Calculated properties

Be3Mn4Si3O12S [P-43n] by optB86b-vdW → spin moment of Mn 3.91 μB
double perovskite Ba2YTaO6 [Fm-3m] by LDA → volume 14.5 Å³ per atom
MnGeP2 chalcopyrite by r²SCAN+rVV10 → volume 20.4 Å³ per atom
Co3O4 [Fd-3m] by r²SCAN+D4 → calculated band gap 1.27 eV
Ba2YCu4O8 (Y124) by r²SCAN+rVV10 → isotropic shear modulus 52.7 GPa, isotropic Young's modulus 139 GPa, isotropic Poisson's ratio 0.316, elastic constant C11 295 GPa, elastic constant C12 82.1 GPa, elastic constant C13 115 GPa
Cs2AgBiBr6 double perovskite by HSE06, corrected for spin-orbit coupling → calculated band gap 1.88 eV [expt.: band gap 1.95 eV (double perovskite, single crystal, indirect)]
Pd by LAK → isotropic shear modulus 38.6 GPa, isotropic Young's modulus 105 GPa, isotropic Poisson's ratio 0.363, elastic constant C11 162 GPa, elastic constant C12 112 GPa, elastic constant C13 112 GPa [expt.: shear modulus 46 GPa, Young's modulus 123 GPa (polycrystal, conventional grain size), Poisson's ratio 0.385 (fcc), C11 227.1 GPa (cubic, single crystal), C12 176.1 GPa (0 K, low-temperature limit)]
FeBr2 [P-3m1], on the r2SCAN+U+rVV10 structure by r²SCAN+U+rVV10 with independent particles and G0W0's gap (remark: at long wavelengths) → refractive index 2.16, birefringence 0.118
M'-YTaO4 [P2/c], using the r²SCAN-relaxed structure by evGW0 → calculated least direct gap 7.02 eV [expt.: YTaO4 (C2/c): optical gap 5.0 eV (single crystal, absorption edge from Tauc plots of polarized transmittance)]
SrBi2Nb2O9 [Cmc21] by PET-OMat, harmonic, on a structure that the potential relaxed and DFT didn't (remark: without LO-TO splitting) → highest zone-center phonon frequency 841 cm⁻¹
face-centered cubic Sr by r²SCAN → lattice constant a 6.097 Å [expt.: a = 6.08 Å (fcc, 298 K)]
tetragonal TlS [I4/mcm] by optB86b-vdW → volume 26.1 Å³ per atom [expt.: volume 25.76 Å³/atom (diffraction)]
AlB2-type ZrB2 [P6/mmm] by optB88-vdW → elastic constant C33 422 GPa, elastic constant C44 243 GPa, elastic constant C66 243 GPa [expt.: C33 436 GPa (hexagonal), C44 247.5 GPa (single crystal, 300 K), C66 255.4 GPa (single crystal, 300 K, rectangular parallelepiped resonance)]
Ba(N3)2 [P21/m] by GGA-PBEsol → formation energy -0.27 eV per atom [expt.: formation enthalpy -22.3 kJ/mol (monoclinic, 298 K)]
orthorhombic ZnSiN2 by r²SCAN+rVV10 → formation energy -1.02 eV per atom
YbFe2O4 [R-3m] by PBE+D3 (remark: D3 may have made this false) → net magnetic moment 0.07 μB per atom
cubic GaN by BEEF-vdW → formation energy -0.39 eV per atom [expt.: GaN (P63mc): formation enthalpy -37.7 kcal/mol (N2 equilibrium pressure)]
rock-salt UN by r²SCAN+rVV10 → volume 14.6 Å³ per atom [expt.: volume 14.56 Å³/atom (diffraction)]
CdI2-type GeI2 [P-3m1] by r²SCAN+rVV10 → cohesive energy 2.63 eV per atom [expt.: cohesive energy 2.31 eV per atom (heats of formation)]
B2 ErAu by HSE → volume 22.4 Å³ per atom [expt.: volume 21.94 Å³/atom (diffraction)]
RbCu2VS4 [Ama2], on the r2SCAN structure by HISS → calculated least direct gap 2.55 eV [expt.: band gap 1.45 eV (optical measurement)]
OsO4 [C2/c] by rev-vdW-DF2 → volume 16.2 Å³ per atom [expt.: OsO4 (C2): volume 16.43 Å³/atom (diffraction)]
chalcopyrite AgInTe2 by PBE+D3 → volume 33.5 Å³ per atom [expt.: volume 33.02 Å³/atom (diffraction)]
tetragonal BiOI [P4/nmm], on the r2SCAN+rVV10 structure by DD-r²SCANH with spin-orbit coupling → calculated band gap 2.21 eV [expt.: band gap 1.8 eV (PbFCl type, approximate)]
ZnCr2O4 [Fd-3m] by revPBE+D3 → bulk modulus 181 GPa [expt.: bulk modulus 183.1 GPa (spinel)]
ThSi2-type BaGe2 by vdW-DF2 → lattice constant a 4.971 Å, lattice constant c 15.492 Å [expt.: a = 4.769, c = 14.737 Å]
γ-CuBr [F-43m] by MS2 → volume 22.4 Å³ per atom [expt.: volume 23.09 Å³/atom (diffraction)]
Ag4V2O7 [Pbca] by RPBE (remark: it relaxed far from the starting structure) → volume 19.6 Å³ per atom
ZrS3 [P21/m] by rVV10 → lattice constant a 5.187 Å, lattice constant b 3.674 Å, lattice constant c 9.044 Å, cell angle β 96.86 degrees [expt.: a = 5.111, b = 3.618, c = 8.973 Å (powder XRD at room temperature, on the paper's own axes)]
RbOs2O6 [Fd-3m] by optB86b-vdW → formation energy -1.35 eV per atom
B2 TiNi [Pm-3m] by r²SCANh → isotropic shear modulus 84.7 GPa, isotropic Young's modulus 215 GPa, isotropic Poisson's ratio 0.272, elastic constant C11 236 GPa, elastic constant C12 118 GPa, elastic constant C13 118 GPa [expt.: Young's modulus 83 GPa (austenite, approximate), Poisson's ratio 0.33 (austenite), C11 180 GPa (B2), C12 150 GPa (B2); TiNi (phase not stated): shear modulus 27 GPa (parent (austenite) phase)]
delafossite LaCuO2 [R-3m] by revPBE (remark: the highest of several in any direction) → LO phonon at Γ 648 cm⁻¹